formula; symmetry; case; method; remark; calculated smallest direct gap [eV]; measured
monoclinic Bi₃SbTe₆; Pm; 2D sheet, 1 layer; HSE06@PBE; -; 1.521; -
CdS₄Zn₃; -; (11-20) thin film, about 8 Å thick (on the ordered crystal's own axes), with Te for the outermost S; HSE06@PBE; -; 3.198; -
trigonal C₂SiTi; P3m1; (11-20) facet, 6.5 Å film; PBE; -; 0.793; -
orthorhombic CdSSeZn; Pmc2₁; (010) facet, 7.0 Å film; HSE06@PBE; -; 2.656; Cd0.5Zn0.5S0.5Se0.5 (wurtzite, P63mc): band gap 2.43 eV (film, 300 K, optical transmission)
monoclinic NbO₅Ta; P2₁/m; (010) facet, 9.6 Å film; PBE; -; 2.138; -
HgSiN2; P3m1; (11-20) surface, 4.7 Å film; r²SCAN; doubtful: the cells may differ in a second way, such as a distortion that only some of them made, so their differences needn't come from the stated change; 0.732; -
CuPt-ordered As₂GaIn; R3m; (11-20) facet, 12.5 Å film; HSE06; -; 1.403; Ga0.5In0.5As (alloy, F-43m): band gap 0.72 eV (polycrystal, 300 K, direct, n = 5e16 to 2.5e18 cm-3, photoconductivity)
orthorhombic GeSi₃; Pmc2₁; (010) facet, 13.4 Å film, hydrogen-capped; HSE06@PBE; -; 1.324; -
trigonal AlGaN₂; P3m1; -; HSE06@PBE; -; 4.101; -
wurtzite gallium(III) phosphide; P6₃mc; -; HSE06@PBE; -; 2.161; GaP (P63mc): band gap 2.19 eV (nanostructure, film, 10 K, photoluminescence excitation)
alpha-tin(II) sulfide; -; 2D sheet, 2 layers; HSE06@PBE; -; 1.883; bulk SnS (orthorhombic, Pnma): smallest direct gap 1.3 eV
3R-molybdenum diselenide; R3m; 2D sheet, 2 layers; rev-vdW-DF2; -; 1.445; bulk MoSe2 (P63/mmc): smallest direct gap 1.55 eV (single crystal, 300 K, A exciton transition energy, exciton binding not added, piezoreflectance)